First-principles data

formula	symmetry	theory	result	lab value
HgBr<sub>2</sub> (mercury(II) bromide)	Pnma, No. 62	r2SCAN+rVV10	total magnetic moment per atom 0.00 μ_B/atom	-
Cs2Tl4SbF9	Cm	hybrid DFT (HSE06)	computed minimum direct energy gap 4.10 eV	-
MoB	I41/amd	DFT-PBE	total magnetic moment per atom 0.00 μ_B/atom	-
MnCoIrGe	P42/mmc	DFT (r2SCAN)	max. atomic moment 3.53 Bohr magnetons; saturation magnetization 1.12 T; absolute spin polarisation at the Fermi level 88 %; lowest energy among non-FM spin configurations, referenced to FM 132 meV per magnetic atom	-
CoCs<sub>2</sub>O<sub>3</sub>	C2/m, No. 12	hybrid DFT (HSE06)	HSE06 band gap 3.06 eV	-
hexagonal lithium phosphide	-	DFT (r2SCAN)	D<sub>calc</sub> 1.47 g/cm3; decomposition energy ΔE<sub>d</sub> (compound minus competing phases) -126 meV atom⁻¹; cohesive energy per atom 2.83 eV atom⁻¹	density = 1.43 g/cm³ (hexagonal)
CoPdF4	I41md	r2SCAN+U	volume per atom 12.9 A^3/atom	-
K2ZnSiS4	No. 82	hybrid DFT (HSE06)	enthalpy of formation -1.12 eV atom⁻¹	-
Tl3Cu8S8	I4/mmm	r2SCAN+rVV10	volume per atom 18.4 A^3/atom	-
Au<sub>3</sub>Cs<sub>2</sub>As<sub>2</sub>	P-3m1, No. 164	hybrid DFT (HSE06)	computed minimum direct energy gap 2.06 eV	-
AgBi2O2Br3	I4/mmm	r2SCAN+rVV10	bulk modulus B<sub>0</sub> 51 GPa	-
VO<sub>2</sub> (vanadium dioxide)	Pmn2<sub>1</sub>, No. 31	r2SCAN+U	enthalpy of formation -2.46 eV atom⁻¹	VO2 (α): formation enthalpy = -713.7 kJ/mol (298 K)
CoO<sub>2</sub> (cobalt dioxide)	Pnma, No. 62	DFT (r2SCAN)	volume per atom 9.1 A^3/atom	CoO2 (Cm): volume = 10.12 Å³/atom (diffraction)
Mn<sub>3</sub>Te<sub>4</sub>	Fd-3m, No. 227	DFT (r2SCAN)	max. atomic moment 4.31 Bohr magnetons; saturation magnetization 0.76 T; absolute spin polarisation at the Fermi level 100 %; lowest energy among non-FM spin configurations, referenced to FM 6.5 meV per magnetic atom	-
TaTlN<sub>2</sub>	R-3m, No. 166	HSE06+D3	volume per atom 13.9 A^3/atom	-
NaLuS2	P-3m1	DFT (r2SCAN)	enthalpy of formation -2.06 eV atom⁻¹	-
VO (vanadium monoxide)	Cmcm, No. 63	r2SCAN+U	computed minimum direct energy gap 2.43 eV	-
BaCsI<sub>3</sub>	Cmcm, No. 63	r2SCAN+rVV10	enthalpy of formation -1.94 eV atom⁻¹	-
ordered Fe<sub>3</sub>Ga<sub>0.5</sub>Al<sub>0.5</sub>	P4/mmm, No. 123	DFT (r2SCAN)	total magnetic moment per atom 1.81 μ_B/atom	-
WCo3B2	P6/mmm	DFT (r2SCAN)	enthalpy of formation -0.05 eV atom⁻¹	-
Sn<sub>2</sub>LiN<sub>3</sub>	Cmc2<sub>1</sub>, No. 36	DFT (r2SCAN)	volume per atom 14.1 A^3/atom	-
Al<sub>2</sub>Sr<sub>3</sub>P<sub>4</sub>	C2/c, No. 15	DFT (r2SCAN)	D<sub>calc</sub> 3.26 g/cm3; decomposition energy ΔE<sub>d</sub> (compound minus competing phases) -48 meV atom⁻¹; cohesive energy per atom 4.09 eV atom⁻¹	-
Ba2YIrO6	Fm-3m	DFT (r2SCAN)	enthalpy of formation -2.63 eV atom⁻¹	-
tetragonal bismuthyl bromide	P4/nmm, No. 129	optB86b-vdW	volume per atom 21.2 A^3/atom	volume = 20.64 Å³/atom (diffraction)